Computed values

formula; symmetry; method; remark; result; observed
Ba2Bi12Te21; R-3; r2SCAN+rVV10; -; E_f -0.41 eV atom⁻¹; -
tetragonal CdBe4Te5; #119; an optimally tuned hybrid with spin-orbit coupling; -; theoretical energy band gap 2.63 eV; -
tetragonal EuZn7Ni8(CN)32; #121; DFT-r2SCAN; -; E_f 0.14 eV atom⁻¹; -
monoclinic Sr12GdBi10Cu12ScS36; #6; DFT-r2SCAN; -; bulk modulus 54 GPa; -
monoclinic Ba32Y15AgO48F16; #8; DFT-HSE06; -; theoretical energy band gap 2.53 eV; -
cubic Ba2SrB2N4; #227; DFT-r2SCAN; -; net spin moment 0.00 Bohr magnetons per atom; -
monoclinic K3AlTe3; #14; r2SCAN+rVV10; -; net spin moment 0.00 Bohr magnetons per atom; -
trigonal CsPt2Te3; #164; r2SCAN+rVV10; -; "mass density 7.55 g/cm3; ΔE vs. competing phases 11 meV per atom; cohesive energy of the solid 4.09 eV atom⁻¹"; -
zircon-type thorium germanate; -; HSEsol; -; theoretical energy band gap 5.82 eV; -
orthorhombic BaLa2GeSe2; #63; r2SCAN+rVV10; -; "mass density 5.90 g/cm3; ΔE vs. competing phases 94 meV per atom; cohesive energy of the solid 5.19 eV atom⁻¹; DOS at the Fermi level 0.30 per eV per atom"; -
orthorhombic ThAu2InAl(001) surface; #62; DFT-r2SCAN; on (001), with the saddle 0.48 eV below the gas; dissociative adsorption barrier of gas-phase NH3 (r2SCAN) 0.00 eV; -
orthorhombic La3GaOS5(001) surface; #62; DFT-r2SCAN; -; E_surf 0.56 J m⁻²; -
trigonal Na3Li3Sb2(0001) surface; #156; r2SCAN+rVV10; -; E_surf 0.32 J m⁻²; -
CaBe2Ge2-type SmNi2As2; -; DFT-HSE06; 4f levels left out; theoretical energy band gap 0.00 eV; -
monoclinic lead metaborate(010) surface; #14; DFT-r2SCAN; -; E_surf 0.40 J m⁻²; -
orthorhombic molybdenum trioxide; #19; r2SCAN+U; -; V/N 17.1 Å^3/atom; MoO3 (Pnma): volume = 12.69 Å³/atom (diffraction)